BiMoN₃ [No. 15] was studied in r2SCAN, where its CBM effective mass equals 0.51 mₑ. MgPt₃ (111) [No. 221] (film thickness 6.8 Å) was studied in r2SCAN, where its calculated E_g equals 0.0 eV. A free-standing 2D crystal of ordered W₀.₇₅Mo₀.₂₅S₂ [No. 6] (2-layer slab) was studied in HSEsol, where its calculated direct gap E_g,dir equals 2.195 eV. Experiment gives W0.75Mo0.25S2 (alloy, P63/mmc) a band gap of 2.27 eV (1 layer, 300 K, scanning tunnelling spectroscopy). Within PET-OMAD-S (machine-learned potential), Au₃Ag₆In₂ [No. 12] is found to have a ΔE_f of -0.1 eV/atom. An I substitutional on S (site 3 of 8) in NbSn₃S₈ [No. 156] (substitution level 1/24) was studied in rVV10 (remark: doubtful: the cells may differ in a second way, such as a distortion that only some of them made, so their differences needn't come from the stated change), where its energy of substitution equals 0.4 eV. Within r2SCAN+rVV10, Cs2Ag2CrTe4 [C2/m] is found to have a ΔE_f of -0.6 eV/atom. BeCd₄Te₅ [No. 82] was studied in DD-r2SCANH, where its calculated maximum gap around the Fermi energy equals 2.277 eV and its calculated highest occupied to lowest unoccupied eigenvalue gap equals 2.277 eV. BaAgZn₂ (112̄0) [No. 166] (film thickness 9.0 Å) was studied in HSE06, where its WF equals 2.8 eV. The (10-10) surface of Mg3ZnAl3Ge2 [P-62m] (17.5 Å film) was studied in r2SCAN-L, where its DOS within ~0.2 eV of E_F equals 0.290 states/eV per atom. ordered CdS₀.₂Se₀.₄Te₀.₄ (010) [No. 8] (film thickness 6.6 Å) was studied in PBEsol+D3, where its CBM depth below vacuum equals 3.9 eV. An Al substitutional on Si in Pt₅PbSi [No. 123] (substitution level 1/4) was studied in HSE06, where its DOS within ~0.4 eV of E_F equals 0.198 states/eV per atom. Within MACE-MPA-0 (machine-learned potential), Ta₂VO₆ [No. 8] is found to have a bulk elastic modulus of 174 GPa. Within HSE06+D3(BJ), Hg7BiO8 [Cm] (close pair) is found to have a calculated maximum gap around the Fermi energy of 1.031 eV and a calculated highest occupied to lowest unoccupied eigenvalue gap of 1.031 eV. A Li substitutional on Ni in delta-Al₃Ni₂ [No. 164] (substitution level 1/12) was studied in PBEsol, where its DOS within ~0.4 eV of E_F equals 0.285 states/eV per atom. ScZrSi (100) [No. 129] (film thickness 12.0 Å) was studied in r2SCAN, where its DOS within ~0.2 eV of E_F equals 0.867 states/eV per atom. A neutral interstitial H atom in ScGaAlN₃ [No. 36] (24 atoms per supercell, pure elements as reference) was studied in PBEsol, where its defect formation enthalpy ΔH_f equals 1.6 eV. Within r2SCAN, the (10-10) surface of Mg3La3AuIn2 [P-62m] (6.6 Å film) is found to have a mean NN distance of 3.015 angstrom, a z_max − z_min of the slab's atomic positions of 5.203 angstrom and a shortest interatomic distance of 2.908 angstrom. Within OFR2, a neutral Sb vacancy (site 4 of 5) in In8As3Sb5 [R3m] (48-atom cell, from the pure elements) (remark: doubtful: it includes the strain energy of another functional's geometry) is found to have a defect formation enthalpy ΔH_f of 2.4 eV. Fe₄Pt₂Pd₃ (100) [No. 12] (film thickness 16.0 Å) was studied in r2SCAN, where its net magnetic moment μ equals 1.6 μB/atom. HfPd₄In₃ (100) [No. 139] (film thickness 9.3 Å) was studied in PBEsol, where its DOS within ~0.2 eV of E_F equals 0.458 states/eV per atom. Within OFR2, Zn₃Cd₃S₂SeTe₃ [No. 8] is found to have a volume of 27 Å3/atom. Within r2SCAN, Ru₃B (110) [No. 63] (film thickness 5.3 Å) is found to have a calculated E_g of 0.0 eV. Within N12, AgIn₄ [No. 87] is found to have a volume of 23 Å3/atom. Within SCAN+rVV10, KVCl₆ (110) [No. 216] (film thickness 17.0 Å) is found to have a CBM depth below vacuum of 6.5 eV.